Calculated properties

Nd2(O2)3 [R-3c] by HSE06 (remark: 4f levels left out) => calculated band gap 5.67 eV
BrClZr [Pnma] by r2SCAN+D3 => calculated band gap 0.87 eV
CrMn<sub>3</sub>O<sub>8</sub>Rb [P2/m] by HSE06 => calculated band gap 3.06 eV
Tl2Hg2PdCl8 [C2/m] by HSE06 => calculated band gap 2.92 eV
FeOCl-type hafnium nitride bromide by HSE06 => calculated band gap 3.24 eV
Sr2TaWO6 [I4/m] by HSE06 => calculated band gap 0.56 eV
Ca4LaSbAs2 [I4/mcm] by PBE => calculated band gap 0.00 eV
B<sub>4</sub>C<sub>7</sub>La<sub>7</sub>Ni<sub>2</sub> [I4/mmm] by r²SCAN => calculated band gap 0.00 eV
Cl<sub>3</sub>CsCu<sub>2</sub> [Cmcm] by HSE06 => calculated band gap 3.69 eV; vs observed: Cl3CsCu2 (Cmcm): optical gap 4.33 eV (film, 90 K, optical absorption)
Cl<sub>6</sub>CrMo [P-31m] by PBE => calculated band gap 1.00 eV
thallium monobromide [I4<sub>1</sub>/a] by HSE06 => calculated band gap 3.23 eV; vs observed: TlBr (Pm-3m): band gap 2.8 eV
CsFeO2 [Cc] by PBE+U => calculated band gap 3.01 eV
KGaO2 [P41212] by r²SCAN => calculated band gap 3.75 eV
Cl<sub>6</sub>Cs<sub>3</sub>In [P2<sub>1</sub>/c], start: r²SCAN by GW (G₀W₀@r2SCAN) => calculated band gap 7.00 eV
KSbZn [P6<sub>3</sub>/mmc] by optB86b-vdW => calculated band gap 0.50 eV
sodium zinc orthosilicate [Pc] by HSE06 => calculated band gap 5.11 eV
HgKLiS<sub>2</sub> [I-4m2] by HSE06 => calculated band gap 1.98 eV
DyB3O6 [P1] by HSE06 (remark: 4f levels left out) => calculated band gap 7.04 eV
Ba2Ag5BiTe6 [C2/m] by HSE06 => calculated band gap 1.24 eV
Na<sub>6</sub>NbPS<sub>8</sub> [F-43m] by HSE06 => calculated band gap 3.87 eV
CdSbTe<sub>3</sub>Tl [Cc] by r2SCAN+rVV10 => calculated band gap 0.82 eV
BaC<sub>2</sub>HgO<sub>6</sub> [P2<sub>1</sub>/c] by DD-r2SCANH with spin-orbit coupling => calculated band gap 6.85 eV
lithium monosilicide [I4<sub>1</sub>/a] by r2SCAN+rVV10 => calculated band gap 0.00 eV
GeO<sub>6</sub>Si<sub>2</sub> [I-42m] by r²SCAN => calculated band gap 5.79 eV